Simulation summary

Task: estimate the EAM (force field) result for CoFeNi [Pnma].
Answer: bulk modulus 153 GPa
As measured, CoFeNi (alloy, Fm-3m) has a bulk modulus of 177 GPa (from single-crystal sound velocities).